First-principles data

L12 Fe3Ga (space group Pm-3m, No. 221), ferromagnetic order; rSCAN; mean atomic volume: 12.0 A^3/atom [measured: Fe3Ga (Pm-3m): volume = 12.45 Å³/atom (diffraction)]
fluorite-type AuGa2; GGA-PBEsol; c44: 26.45 GPa; ħω_p (directional average): 7.628 eV; product of resistivity and electron mean free path, averaged over directions: 10.27 10⁻¹⁶ Ω m²; VRH Poisson's ratio: 0.399; longitudinal wave velocity of the polycrystalline aggregate: 3.365 km s⁻¹; polycrystalline transverse sound velocity: 1.381 km s⁻¹
In2GaAlO6 (space group P-6m2); GGA-PBEsol; K0: 191 GPa
α-Cr2O3, [11-20] axis strained uniaxially by +2.25%; HSE; calculated smallest valence-to-conduction band gap at the same k-point: 4.455 eV; maximum local spin moment: 2.378 μB [measured: Cr2O3 (corundum, R-3c): smallest direct gap = 3.2 eV (film, 300 K, UV-Vis-IR absorption); unstrained Cr2O3 (R-3c): ordered moment = 2.8 μB (for Cr, 4.2 K)]
ZnTe (space group F-43m); r²SCAN; electron effective mass m*: 0.11 m0 [measured: electron mass = 0.12 m_e (cubic (Td), single crystal)]
CoPdSi2 (space group P21), +1.5% uniaxial strain along [010]; PET-OMat-S (machine-learned potential); mean atomic volume: 12.6 A^3/atom
MnCoNi2 (space group Pmmm, No. 47); GGA-PBEsol; net spin moment: 0.00 μB/atom
CrVCN (space group P4/mmm); GGA-PBEsol; electronic DOS in a window of about ±0.2 eV centered on the Fermi energy: 0.867 states/eV per atom; average electron speed at the Fermi level: 2.913 10⁵ m/s; spin polarisation in the vicinity of the Fermi level: 24.69 %; Voigt–Reuss–Hill shear modulus: 167.2 GPa; Young's modulus (Voigt–Reuss–Hill average): 421.8 GPa; c11: 472.4 GPa
α-quartz SiO2, (0001) in-plane biaxial strain of -1%; non-SCC DFTB (tight binding) (remark: without LO-TO splitting); top zone-centre optical mode: 1174 cm^-1 [measured: unstrained SiO2 (P3221): highest zone-centre phonon = 1157 cm⁻¹ (1.5 K, infrared reflectivity fit)]
zinc-blende ZnSe; MACE-MPA-0 (machine-learned potential); mean atomic volume: 23.7 A^3/atom [measured: volume = 22.55 Å³/atom (diffraction)]
GdRu2 (space group Fd-3m, No. 227); WC; electronic DOS in a window of about ±0.2 eV centered on the Fermi energy: 1.013 states/eV per atom; spin polarisation in the vicinity of the Fermi level: 24.19 %; maximum local spin moment: 6.974 μB
ZrTi2N3 (space group Cmmm, No. 65); GGA-PBEsol; ρ_calc: 6.167 g/cm³; mean nearest-neighbour (NN) spacing: 2.131 angstrom; cell parameter a: 4.354 angstrom; b lattice parameter: 13.03 angstrom; c lattice constant: 4.346 angstrom
ordered Cd0.5Zn0.5Ga2O4 (space group F-43m, No. 216), cell parameters taken from CdZnIn4O8; WC; calculated electronic band gap: 0.94 eV
Sb2Se3, isolated sheet; r²SCAN; calculated smallest valence-to-conduction band gap at the same k-point: 1.083 eV
wurtzite AlN (space group P6_3mc, No. 186); GGA-PBE; static relative permittivity: 8.8 [measured: static permittivity = 9.14 (wurtzite, 300 K, reflectivity)]
4H-SiC (space group P6_3mc, No. 186), ε_biax = +2.4% in the (0001) plane, all other strains zero; WC; strain energy per atom: 20.28 meV per atom; ⟨σ∥⟩ (tension positive): 13.20 GPa
S (space group P3121); GGA-PBEsol (remark: doubtful); mean atomic volume: 24.9 A^3/atom [measured: S (Fddd): volume = 25.32 Å³/atom (diffraction)]
LiPF4 (space group P-43m, No. 215); HSE06@PBE; calculated electronic band gap: 4.62 eV
AgSnAs (space group P4_2/mmc, No. 131); GGA-PBEsol; ρ_calc: 6.552 g/cm³; mean nearest-neighbour (NN) spacing: 2.607 angstrom; cell parameter a: 4.900 angstrom; c lattice constant: 6.364 angstrom; average Sn-site bond length (4 nearest neighbors): 2.921 angstrom
TiRu2Al (space group Fm-3m, No. 225), cell parameters taken from TiNi2Al; WC; electronic DOS in a window of about ±0.2 eV centered on the Fermi energy: 0.798 states/eV per atom; average electron speed at the Fermi level: 3.678 10⁵ m/s
RbCl (space group P6_3/mmc, No. 194); LDA; calculated electronic band gap: 4.68 eV [measured: RbCl (rocksalt, Fm-3m): band gap = 8.2 eV (80 K, direct, Γ15(3/2)-Γ1 interband threshold, optical absorption)]
AgCuNiSn (space group F-43m, No. 216), (001) in-plane biaxial strain of +1%; PW91; mean atomic volume: 15.5 A^3/atom
Ti4AlSi3 (space group Pm, No. 6), (010) in-plane biaxial strain of -1.6%; r²SCAN; electronic DOS in a window of about ±0.2 eV centered on the Fermi energy: 0.502 states/eV per atom; strain energy per atom: 6.928 meV per atom; ⟨σ∥⟩ (tension positive): -4.413 GPa
AgFeC2O6 (space group R-3, No. 148), [0001] axis strained uniaxially by -1%; revPBE (remark: not the ground state); maximum local spin moment: 4.048 μB
CsRbSnBrI5 (space group Imm2, No. 44); RPBE (remark: doubtful: it includes the strain energy of another functional's geometry); formation energy per atom: -0.96 eV per atom
Zr2CP (space group P4/mmm, No. 123); MACE-MPA-0 (machine-learned potential); lowest Γ-point phonon frequency excluding acoustic modes (imaginary reported as negative): -78.74 cm^-1
ordered GaP0.5As0.5 (space group P3m1, No. 156), at p = 3 GPa; GGA-PBEsol; cell parameter a: 3.861 angstrom; c lattice constant: 6.374 angstrom; ρ_calc: 4.951 g/cm³; mean nearest-neighbour (NN) spacing: 2.353 angstrom; smallest first-neighbour distance of gallium: 2.336 angstrom; largest Ga–ligand distance in the first coordination shell: 2.424 angstrom
ordered RbKSe1.5S1.5 (space group Cm, No. 8); PBE+D3(BJ); mean atomic volume: 29.8 A^3/atom
PtCo3Si4 (space group R3, No. 146); GFN1-xTB (tight binding); c44: 57.01 GPa; VRH Poisson's ratio: 0.346; longitudinal wave velocity of the polycrystalline aggregate: 5.152 km s⁻¹; polycrystalline transverse sound velocity: 2.498 km s⁻¹; θD from elastic constants: 359.3 K
ordered SnSe1.25S0.75 (space group Cm, No. 8), (010) in-plane biaxial strain of +2%; r²SCAN; largest S–ligand distance in the first coordination shell: 2.627 angstrom; εzz (z normal to the (010) plane): -0.859 %
HfO2 (space group Pca21), +2.4% biaxial strain in the (001) plane; SevenNet-l3i5 (machine-learned potential); strain energy per atom: 15.94 meV per atom; ⟨σ∥⟩ (tension positive): 8.324 GPa
Pb2Si6C5Ge3 (space group P3m1); LDA (remark: doubtful: it includes the strain energy of another functional's geometry); formation energy per atom: 0.36 eV per atom